Formula & Space group & Case & Functional & Computed band gap [eV] & lab value \\
\hline
AgAu$_{2}$SrGe & - & (010)-cut slab, ~9 Å thick ({100} of the parent tetragonal lattice) & r2SCAN & 0.00 & - \\
Al$_{7}$Co$_{2}$Fe$_{2}$(010) slab & C2/m & film thickness 3.7 Å & HSE03 & 0.00 & - \\
K3VO4 & I-42m & - & BLYP & 3.71 & - \\
Sn$_{4}$Cu$_{2}$Au & - & (0001)-cut slab, ~9 Å thick, indexed on the ordered crystal's axes, outermost Sn replaced by Bi & WC & 0.00 & - \\
GaZn$_{2}$Ag(110) slab & P4/mmm & film thickness 4.8 Å & r2SCAN & 0.00 & - \\
Au2InSn & Pmmn & (100) surface, 4.2 Å film & HSEsol & 0.00 & - \\
In$_{2}$La$_{6}$Sb & - & (10$\bar{1}$0)-cut slab, ~8 Å thick, indexed on the ordered crystal's axes, outermost In replaced by Zn & vdW-DF3-opt2 & 0.00 & - \\
Ir2InO6 & P-31m & (11-20) surface, 5.1 Å film & PBEsol & 0.00 & - \\
Zn$_{4}$Au$_{3}$Rh$_{2}$(10$\bar{1}$0) slab & P$\bar{3}$m1 & film thickness 7.4 Å & HSE06 & 0.00 & - \\
Hg$_{2}$Mg$_{2}$Te$_{3}$Se & Pm & - & HSE06 & 1.17 & - \\
Ga$_{4}$PdPtSc$_{2}$(010) slab & Amm2 & film thickness 8.4 Å & HSE06 & 0.00 & - \\
Zn$_{3}$MgO$_{4}$(100) slab & I4/mmm & film thickness 8.5 Å & HSE06 & 2.73 & Zn3MgO4 (alloy, P63mc): band gap 3.83 eV (film, optical absorption) \\